Simulation summary

Crystal	Space group	Case	Theory	Remark	Result	experiment
Cs2AgInCl6 double perovskite	Fm-3m	0.5 GPa	PBE	-	V/N 29.7 Å3/atom	Cs2AgInCl6 (Fm-3m) at ambient pressure: volume 28.68 Å³/atom (213 K, diffraction)
BaPbZr2O6	P4/mmm	uniaxial strain ∥ [110]: +1.5%	PBEsol	-	average strain perpendicular to the loading direction -0.415 %	-
PbCdS2	P4/mmm	with the lattice vectors of SnCdS2	MACE-MPA-0 (machine-learned potential)	-	bulk elastic modulus 69 GPa	-
Zr3TiSe8	Pmm2	-	SCAN	-	me* 0.16 m0	-
CdZnTe2	P3m1	biaxially strained by +1.5% in the (0001) plane	PBEsol	-	V/N 31.4 Å3/atom	-
InGaAl2As3Sb	P21	at 3 GPa	PW91	-	V/N 25.5 Å3/atom	-
AgAl4	I4/mmm	-	LDA	-	calculated band-gap energy 0.00 eV	-
MnCl2	C2/m	-	vdW-DF-cx	-	maximum spin magnetic moment on a single atom 4.574 μ_B	-
Mn2CoNiP2	Pmn2_1	biaxially strained by +1.5% in the (001) plane	PBEsol	-	a 3.463 Å; unit cell dimension b 5.862 Å; c lattice constant 6.548 Å; density 7.232 g cm⁻³; mean nearest-neighbour (NN) spacing 2.215 Å; shortest Co–X distance (X in the first shell) 2.150 Å	-
Ba2ZnSb2	Ibam	biaxially strained by +1% in the (001) plane	PBE	-	V/N 36.6 Å3/atom	unstrained Ba2ZnSb2 (Ibam): volume 35.37 Å³/atom (200 K, diffraction)
Fe2Co2PtNi7	Pmm2	biaxially strained by +4.5% in the (001) plane	PBE	-	calculated band-gap energy 0.00 eV	-
K3BaSe2I	P4/mmm	-	PBEsol	doubtful: differences from other cells or methods may come from unequal k-meshes, smearings or other settings	ε(0) 9.6	-
NiPdSi2	P2_1	biaxially strained by +4.5% in the (100) plane	PBEsol	-	V/N 13.0 Å3/atom	-
InAlNSb	Cm	biaxially strained by +1% in the (010) plane	PBEsol	-	DOS within ~0.2 eV of EF 0.232 states/eV per atom; direction-averaged in-plane stress σip (positive for tension) 0.715 GPa	-
MoS2	-	2D form, +1.5% uniaxial strain along the shortest lattice vector	REBO (force field)	-	strain-induced change in total energy 2.821 meV/atom; uniaxial stress (tension positive) 2.073 N/m	-
HfZrSiGeTe8	-	2D form, +2% uniaxial strain along the shortest lattice vector, other dimensions fixed	PBE	-	harmonic average of the effective mass of holes over crystal directions 0.384 m0; strain-induced change in total energy 2.887 meV/atom; uniaxial stress (tension positive) 1.230 N/m	-
Ga2STe2	-	2D form	HSE03	-	calculated band-gap energy 0.00 eV	-
In2GaAlO6	Cm	biaxially strained by +1% in the (001) plane	SevenNet-0 (machine-learned potential)	-	strain-induced change in total energy 1.302 meV/atom; direction-averaged in-plane stress σip (positive for tension) 1.671 GPa	-
InGa5Sc2N8	P-42m	on the lattice of InGa5Al2N8	PBE	-	calculated band-gap energy 2.58 eV	-
Ga3YN4	P-43m	-	PET-MAD-S 1.6 (machine-learned potential)	-	bulk elastic modulus 159 GPa	-
SnSiGe2	Pm	biaxially strained by +1.5% in the (100) plane	GFN1-xTB (tight binding)	-	strain-induced change in total energy 3.985 meV/atom; direction-averaged in-plane stress σip (positive for tension) 1.620 GPa	-
zinc-blende SiGe	-	-	MS2	doubtful: it includes the strain energy of another functional's geometry	E_f 0.04 eV/atom	-
hcp Sc	P63/mmc	+2.25% biaxial strain in the (10-10) plane, other dimensions held	r2SCAN	without LO-TO splitting	top zone-centre optical mode 216 cm⁻¹	unstrained Sc (P63/mmc): highest zone-centre phonon 230.5 cm⁻¹ (inelastic neutron scattering)
LaLi	Pm-3m	-	vdW-DF-C09	-	DOS within ~0.2 eV of EF 1.525 states/eV per atom; mean Fermi velocity ⟨vF⟩ 3.746 10⁵ m/s	-